{"compound": "Pt₅SSe₅Te₄", "space_group": "P3m1, trigonal", "system": "bromine atom occupying a selenium lattice site (site 2 of 5), 1 out of 15", "method": "HISS", "density of states N(E) averaged over approximately E_F ± 0.4 eV [states/eV per atom]": 0.237}
{"compound": "Zn₈Se₃Te₅", "space_group": "P3m1, trigonal", "system": "chlorine atom occupying a tellurium lattice site (site 5 of 5), 1 out of 15", "method": "DFT (PBEsol)", "remark": "doubtful", "ΔE_sub [eV]": 0.27}
{"compound": "PbHgNaSb", "space_group": "F4̄3m, cubic", "method": "MACE-MPA-0 (machine-learned potential)", "enthalpy of formation [eV per atom]": -0.17}
{"compound": "ZrPd6In", "space_group": "P4/mmm", "method": "r2SCAN+SOC", "density of states N(E) averaged over approximately E_F ± 0.4 eV [states/eV per atom]": 0.360}
{"compound": "Al₂AgTi", "space_group": "P4/mmm, tetragonal", "system": "neutral antisite titanium on the aluminum sublattice, supercell size: 32 atoms, reference: pure elements", "method": "PET-OMat-S (machine-learned potential)", "formation energy E_f [eV]": 0.47}
{"compound": "Ni₂Co₂Fe", "space_group": "I4mm, tetragonal", "system": "palladium atom occupying a cobalt lattice site (next to 8 Co and 4 Fe), 1 out of 18", "method": "r2SCAN meta-GGA", "ΔE_sub [eV]": 0.27}
{"compound": "Sr2OPo", "space_group": "P4/nmm", "method": "DFT (PBEsol)", "softest optical mode frequency at q = 0 (negative if unstable) [cm^-1]": 38.95}
{"compound": "(100)-oriented Pd₇Sc₃ surface", "space_group": "C2/m, monoclinic", "system": "21.1 Å thin film", "method": "DFT (PBEsol)", "surface formation energy [J/m²]": 1.61}
{"compound": "V₂TaSi₆", "space_group": "C222, orthorhombic", "method": "r2SCAN+SOC", "enthalpy of formation [eV per atom]": -0.44}
{"compound": "(112̄0)-oriented GeC surface", "space_group": "P6̄m2, hexagonal", "system": "4.8 Å thin film", "method": "SG4", "vacuum work function [eV]": 4.60}
{"compound": "La4As2TeS", "space_group": "Imma", "system": "neutral La vacancy (next to 3 As, 1 S and 2 Te), 32-atom cell", "method": "HSE06 hybrid DFT", "density of states N(E) averaged over approximately E_F ± 0.4 eV [states/eV per atom]": 0.260}
{"compound": "CoTa₄P", "space_group": "I422, tetragonal", "system": "carbon atom occupying a phosphorus lattice site, 1 out of 4", "method": "DFT-LDA", "density of states N(E) averaged over approximately E_F ± 0.4 eV [states/eV per atom]": 0.740}
{"compound": "Ni₂TiHfSi₈", "space_group": "P1, triclinic", "system": "neutral vacant silicon site (site 1 of 8), 36-site supercell", "method": "HSE06 hybrid DFT", "remark": "doubtful: a label or description may not fit the structure that was computed", "density of states N(E) averaged over approximately E_F ± 0.4 eV [states/eV per atom]": 0.280}
{"compound": "BiMgO₃", "space_group": "R3̄, rhombohedral", "method": "HISS+SOC", "computed minimum direct band gap [eV]": 2.769, "directional harmonic mean hole mass ⟨1/m_h*⟩⁻¹ [mₑ]": 1.473}
{"compound": "Cs2RhF4Cl2", "space_group": "I4/mmm", "method": "WC", "largest atomic spin magnetic moment [Bohr magnetons]": 0.679}
{"compound": "Sn₂Pd₃Mg₂", "space_group": "R3m, rhombohedral", "method": "HISS", "density of states N(E) averaged over approximately E_F ± 0.4 eV [states/eV per atom]": 0.308}
{"compound": "Cu₂GeTe₃", "space_group": "Imm2, orthorhombic", "system": "cadmium atom occupying a copper lattice site, 10% Cd-doped", "method": "HSE06 hybrid DFT", "density of states N(E) averaged over approximately E_F ± 0.4 eV [states/eV per atom]": 0.110}
{"compound": "BiHgZn₂I₃", "space_group": "Pm, monoclinic", "method": "DFT (PBEsol)", "remark": "doubtful: the cell and its end members may not have kept one structure", "ΔH_mix relative to Hg₃BiI₃ (Pm) and Zn₃BiI₃ (Pm) [meV/atom]": -3.735}
{"compound": "MnFeCo2Ni4", "space_group": "P4mm", "system": "Au substituting for Ni (next to 4 Co, 4 Fe and 4 Ni), 1 in 16", "method": "OFR2", "density of states N(E) averaged over approximately E_F ± 0.4 eV [states/eV per atom]": 0.909, "spin polarisation of the electronic states near the Fermi level [%]": -29.94, "net spin magnetic moment per cell [Bohr magnetons]": 46.83, "largest atomic spin magnetic moment [Bohr magnetons]": 3.363}
{"compound": "Mn", "space_group": "P6₃/mmc, hexagonal", "method": "MEAM (force field)", "volume [Å³ per atom]": 12.5, "lab value": "Mn (I-43m): volume = 12.21 Å³/atom (298 K, diffraction)"}
{"compound": "nadorite (PbSbO₂Cl)", "method": "DFT-LDA", "volume [Å³ per atom]": 17.8, "lab value": "volume = 18.69 Å³/atom (diffraction)"}
{"compound": "Bi₂Ba₄S", "space_group": "I4/mmm, tetragonal", "method": "PET-OMat-S (machine-learned potential)", "enthalpy of formation [eV per atom]": -1.16}
{"compound": "Ti2TaMn", "space_group": "P4/mmm", "system": "(110) surface, 4.2 Å film", "method": "r2SCAN meta-GGA", "surface formation energy [J/m²]": 2.29}
{"compound": "(010)-oriented SnCa₂Se₄ surface", "space_group": "Pbam, orthorhombic", "system": "11.7 Å thin film", "method": "PBEsol+D3", "remark": "doubtful: it includes the strain energy of another functional's geometry", "surface formation energy [J/m²]": 0.84}
{"compound": "Al₈Mn₄Lu", "space_group": "C2/m, monoclinic", "method": "DFT (PBEsol)", "density of states N(E) averaged over approximately E_F ± 0.4 eV [states/eV per atom]": 0.666}
{"compound": "VCuO₃", "space_group": "Im3̄, cubic", "method": "r2SCAN meta-GGA", "computed band gap [eV]": 0.00}
{"compound": "AlB₅P₅As", "space_group": "Pm, monoclinic", "system": "neutral vacant phosphorus site (site 2 of 5), supercell size: 24 atoms, reference: pure elements", "method": "r2SCAN meta-GGA", "remark": "doubtful: the cell, or its vacuum, may be too small for this result", "formation energy E_f [eV]": 4.95}
{"compound": "Zn₅Au₂Ca", "space_group": "Immm, orthorhombic", "system": "neutral nitrogen interstitial defect, supercell size: 24 atoms, reference: pure elements", "method": "r2SCAN meta-GGA", "remark": "doubtful", "formation energy E_f [eV]": 0.60}
{"compound": "NiMnSe₂S₂", "space_group": "Cm, monoclinic", "method": "HSE06 hybrid DFT", "remark": "doubtful", "computed band gap [eV]": 0.00}
{"compound": "Hg₃S₂Se", "space_group": "P3m1, trigonal", "method": "Stillinger-Weber (force field)", "remark": "without LO-TO splitting", "ω_max(Γ) [cm^-1]": 343}
{"compound": "IrPd2Zn5", "space_group": "I4/mmm", "method": "PET-OMat-S (machine-learned potential)", "B_0 [GPa]": 140}
{"compound": "Mn₃Ta₂Hf", "system": "(110)-oriented film, ~9 Å thick", "method": "EV93", "computed band gap [eV]": 0.00}